Computed values

* tetragonal SnZrBa₂O₆ (space group P4/mmm): MACE-MPA-0 (machine-learned potential) average volume per atom 15.0 Å³/atom
* orthorhombic Al₂TaSc (space group Pmn2₁): DFT (PBEsol) average volume per atom 18.3 Å³/atom
* tetragonal Zr₂BiRbO₆ (space group P4/mmm): MACE-MPA-0+D3(BJ) (machine-learned potential) average volume per atom 14.5 Å³/atom
* shandite-type Sn₂Ni₃S₂ (space group R-3m): rev-vdW-DF2 average volume per atom 17.1 Å³/atom [measured: volume = 16.19 Å³/atom (diffraction)]
* trigonal AlInPSb (space group P3m1), (10-10) plane strained biaxially by -0.8%: DFT (r2SCAN) average volume per atom 27.0 Å³/atom
* orthorhombic Ta₂O₅ (space group Pmmn), +1.5% [001] uniaxial strain: PET-OMAD-S (machine-learned potential) average volume per atom 13.9 Å³/atom [measured: unstrained Ta2O5 (Pmmm): volume = 12.73 Å³/atom (diffraction)]
* rhombohedral TiVCN (space group R3m): DFT (PBEsol) average volume per atom 9.1 Å³/atom
* tetragonal AlGa₂As₃ (space group I-4m2), (001) plane strained biaxially by +1%: PET-MAD-S 1.6 (machine-learned potential) average volume per atom 23.1 Å³/atom
* cubic PdGe (space group P2₁3): PET-OMAD-S (machine-learned potential) average volume per atom 15.3 Å³/atom [measured: PdGe (Pnma): volume = 15.75 Å³/atom (diffraction)]
* rhombohedral RhF₃ (space group R-3c): DFT (PBE) average volume per atom 12.4 Å³/atom [measured: volume = 11.64 Å³/atom (diffraction)]
* orthorhombic SnTiTe₄ (space group Imma): DFT (PBEsol) average volume per atom 29.4 Å³/atom
* monoclinic In₄AuCo₇ (space group P2/m): DFT (PBEsol) average volume per atom 13.8 Å³/atom
* tetragonal Ca₂Sb (space group I4/mmm): PET-OMAD-S (machine-learned potential) average volume per atom 30.4 Å³/atom [measured: Ca2Sb (I4mm): volume = 30.04 Å³/atom (diffraction)]
* tetragonal Ni₂LuSi₂ (space group I4/mmm): PET-MAD-S 1.6 (machine-learned potential) average volume per atom 14.2 Å³/atom
* monoclinic ordered PtSi₀.₂₅Ge₀.₇₅ (space group Pm): optB88-vdW average volume per atom 16.9 Å³/atom
* trigonal ordered Sn₀.₆₂₅Si₀.₃₇₅ (space group P3m1): DFT (PBEsol) average volume per atom 28.7 Å³/atom
* K2Li2GeSe4 (space group Fddd): SevenNet-l3i5+D3(BJ) (machine-learned potential) average volume per atom 26.1 Å³/atom
* cubic TiSnSr₂O₆ (space group Fm-3m), under an applied pressure of 15 GPa: rigid-ion Morse (force field) average volume per atom 11.8 Å³/atom
* orthorhombic ReMo₃S₈ (space group Pmm2): PBE+D3(BJ) average volume per atom 17.1 Å³/atom
* orthorhombic Cd₃SeTe₂ (space group C222), (100) plane strained biaxially by -1.5%: MACE-MPA-0 (machine-learned potential) average volume per atom 29.9 Å³/atom
* monoclinic ordered PtGe₀.₁₂₅Si₀.₈₇₅ (space group Pm), (010) plane strained biaxially by -2.25%: DFT (r2SCAN) average volume per atom 15.0 Å³/atom
* monoclinic Ga₄PAs₂Sb (space group Pm), (100) plane strained biaxially by -1.5%: PET-OMat-S (machine-learned potential) average volume per atom 24.0 Å³/atom
* K2WO4 (space group C2/m): MACE-MPA-0 (machine-learned potential) average volume per atom 19.8 Å³/atom [measured: volume = 18.36 Å³/atom (diffraction)]
* rhombohedral Cu₂F₃ (space group R-3c): WC average volume per atom 11.6 Å³/atom